{"formula": "NiPrGe₂", "sg": "Cmcm, orthorhombic", "xc": "r²SCAN", "mass density [g cm⁻³]": 7.61, "electronic density of states at the Fermi level N(EF) [per eV per atom]": 0.431}
{"formula": "MgAlBO4", "sg": "Pnma", "xc": "a hybrid's calculation of manganese's light (HSE06 ΔSCF on r2SCAN+U's structure, scaled to measurement)", "luminescence energy of divalent manganese [eV]": 1.84}
{"formula": "vacancy-ordered double perovskite Cs2TeCl6", "sg": "Fm-3m", "case": "interstitial H", "xc": "r2SCAN+rVV10, against HSE06's band edges", "interstitial hydrogen donor depth EC − ED [eV]": 1.44, "acceptor energy level EA measured from the top of the valence band [eV]": 2.08, "energy separation between the deepest defect level and the nearest band edge [eV]": 1.44}
{"formula": "Pt/Re/Ru(0001) at 0 °C", "xc": "RPBE adsorption energies and vibrations in a desorption rate by detailed balance", "thermal desorption temperature [K]": 265}
{"formula": "Hf₄NaP₅(101) slab", "sg": "C2/m, monoclinic", "xc": "r²SCAN", "work function Φ [eV]": 3.8}
{"formula": "PbRhBa", "sg": "Pnma, orthorhombic", "xc": "GGA-PBE", "average volume per atom [Å³ per atom]": 27}
{"formula": "niobium-doped MoS₂ containing 45 mol% WS₂, with a dopant concentration of 10^20.7 cm⁻³, grown at 1100 °C and anion share 0.8", "xc": "VASP (PBEsol with hybrid band edges)", "log₁₀(p/cm⁻³)": 20.70, "acceptor ionisation energy [eV]": 0.181, "log10 of the solubility limit in cm⁻³": 20.50, "supersaturation Δμ [eV]": 0.145}
{"formula": "Ca in Al6Ga30N36", "xc": "VASP (PBE+U)", "trap energy ET − EV [eV]": 0.7997, "DLTS peak temperature Tm [K]": 349, "emission energy [eV]": 2.32, "radiative electron capture coefficient [10⁻¹³ cm³/s]": 0.165}
{"formula": "SnS, doped with 10^18.46 cm⁻³ Na, grown at 340 °C with anion share 1", "xc": "Our DFT code (r2SCAN)", "remark": "in holes, at the solubility limit", "log10 of the maximum achievable doping in cm⁻³": 20.19}
{"formula": "Fe₄LuGe₂", "sg": "Pnnm, orthorhombic", "xc": "r²SCAN", "average volume per atom [Å³ per atom]": 15}
{"formula": "Si: the Si(001) surface with 2 P, 1 Si and 1 H added, structure 8fa70a", "xc": "Our DFT code (PBEsol)", "E − E_initial [eV]": -2.50}
{"formula": "zinc-doped GaSb with a dopant concentration of 10^17.9 cm⁻³, grown at 700 °C and anion share 0.5", "xc": "VASP (PBEsol with hybrid band edges)", "log₁₀(p/cm⁻³)": 18.57, "acceptor ionisation energy [eV]": 0.0107, "supersaturation Δμ [eV]": -0.890}
{"formula": "BeCa₂Si₂O₇", "sg": "P4̄2₁m, tetragonal", "xc": "r²SCAN", "mass density [g cm⁻³]": 3.12, "decomposition energy ΔEd (compound minus competing phases) [meV per atom]": -11, "atomisation energy per atom [eV per atom]": 6.34, "observed": "density 3.03 g/cm³ (gugiaite)"}
{"formula": "H–Si–NH–Si(O)(O)–SH dimer structure", "xc": "r2SCAN ΔSCF with a full core hole", "N 1s BE shift [eV]": -0.39}
{"formula": "Ag₃PS₄", "sg": "Pmn2₁, orthorhombic", "xc": "HSE", "computed lowest direct bandgap [eV]": 2.35, "observed": "optical gap 2.43 eV (at room temperature, by diffuse reflectance)"}
{"formula": "vacant triply coordinated oxygen site next to one Ta and one Sr atom in HfO₂ with Δμ(O) set to −1 eV", "xc": "VASP (PBEsol, Makov-Payne)", "trap depth of the first electron [eV]": 1.15, "vertical excitation energy of the first trapped electron to the conduction band edge [eV]": 2.28, "effective correlation energy U_eff [eV]": 0.300, "binding energy [eV]": 1.96}
{"formula": "SrInS2F", "sg": "Pmmn", "xc": "r2SCAN+rVV10", "average volume per atom [Å³ per atom]": 22}
{"formula": "ThZrSb", "sg": "I4/mmm", "xc": "r2SCAN+rVV10", "mass density [g cm⁻³]": 9.14, "decomposition energy ΔEd (compound minus competing phases) [meV per atom]": -50, "atomisation energy per atom [eV per atom]": 5.80, "electronic density of states at the Fermi level N(EF) [per eV per atom]": 0.73}
{"formula": "BaMo4As2", "sg": "Cmmm", "xc": "r²SCAN", "formation energy [eV per atom]": -0.3}
{"formula": "CaWO4", "sg": "I41/a", "xc": "HSE", "computed energy gap [eV]": 5.7}
{"formula": "WSe2: monolayer WSe2 with 2 O added and 1 Se removed, structure 75abbe", "xc": "Our DFT code (PBEsol)", "E − E_initial [eV]": -0.08}
{"formula": "CdHgSrF₆", "sg": "P3m1, trigonal", "case": "element: F, temperature: 800, vacancies: 0", "xc": "PET-MAD, by classical dynamics", "remark": "the mean slope of a curved Arrhenius plot", "Arrhenius activation energy of F diffusivity in the defect-free lattice from MD with a universal interatomic potential [eV]": 0.48}
{"formula": "Ir₂YSi₂", "sg": "P4/nmm, tetragonal", "xc": "r²SCAN", "computed energy gap [eV]": 0.0, "observed": "band gap 0 eV (a metal, no gap)"}
{"formula": "BaLa2C6", "sg": "I4/mmm", "xc": "r2SCAN+rVV10", "average volume per atom [Å³ per atom]": 18}